How well do first-principles methods describe Ba2CaWN4 (Fddd)?

Volume. In the lab it is 18.27 Å³/atom (293 K, diffraction). Calculations give 18.26 Å³/atom with r²SCAN.